Calculated properties

- orthorhombic CdAu$_6$Sb [Pmm2]: PET-OMat-S (machine-learned potential) V/N 19.2 Å³/atom
- CH7N7O4 [Pc]: r2SCAN+D3(BJ) V/N 8.9 Å³/atom; vs observed: volume 9.59 Å³/atom (293 K, diffraction)
- trigonal Sn$_2$As$_2$Se$_5$ [P-3m1]: HSE06+D3 V/N 24.4 Å³/atom
- hexagonal W$_3$Se$_2$Te$_4$ [P-6m2], -1% biaxial strain in the (0001) plane: rev-vdW-DF2 V/N 24.2 Å³/atom
- tetragonal In$_4$Rh$_2$Mn [P4/mmm]: PBEsol V/N 18.2 Å³/atom
- tetragonal Cr$_4$ScC$_4$ [I4/m], at 6 GPa: SevenNet-0 (machine-learned potential) V/N 9.8 Å³/atom
- triclinic C$_{24}$H$_{15}$F$_6$O$_8$SbS$_8$ [P-1]: HSE06+D3 V/N 12.0 Å³/atom
- tetragonal Al$_8$P$_2$As$_4$BiSb [I-42m]: r2SCAN V/N 24.0 Å³/atom
- NbMoSi [Pnma]: r2SCAN V/N 15.5 Å³/atom
- tetragonal Ag$_3$Ir$_4$W [I4/mmm]: HSEsol V/N 14.9 Å³/atom
- tetragonal AlFe$_2$V [P4/mmm]: PET-OMat-S (machine-learned potential) V/N 11.7 Å³/atom
- monoclinic Zr$_2$S$_3$ [C2/m]: PBEsol V/N 19.7 Å³/atom
- NbSn2S6 [C2/m]: rVV10 V/N 22.9 Å³/atom
- tetragonal GaCuPdPt [P4mm]: r2SCAN V/N 13.9 Å³/atom
- tetragonal Sn$_6$Pd [P4/mmm]: HSE12s+SOC V/N 25.3 Å³/atom
- monoclinic Nb$_2$CdO$_6$ [C2/m], -3.6% biaxial strain in the (001) plane: PBEsol V/N 12.7 Å³/atom
- rhombohedral Al$_6$NiCo [R3m]: EAM (force field) V/N 15.3 Å³/atom
- tetragonal SeO$_2$ [P4$_2$/mbc]: r2SCAN+D3(BJ) V/N 14.5 Å³/atom; vs observed: volume 14.65 Å³/atom (173 K, diffraction)
- bcc Sb: PBEsol+SOC V/N 26.0 Å³/atom; vs observed: Sb (R-3m): volume 30.14 Å³/atom (diffraction)
- SnP2 [Pa-3]: TM V/N 20.6 Å³/atom
- tetragonal Sr$_2$OTe [P4/nmm], at 4 GPa: r2SCAN V/N 25.5 Å³/atom
- trigonal Hg$_5$Cd$_3$S$_4$Se$_4$ [P3m1]: Stillinger-Weber (force field) V/N 26.4 Å³/atom
- MgTiCdGa [Pmmm]: rMS-RPBEl V/N 18.1 Å³/atom
- Mo3Au [Pm-3n]: r2SCAN V/N 15.9 Å³/atom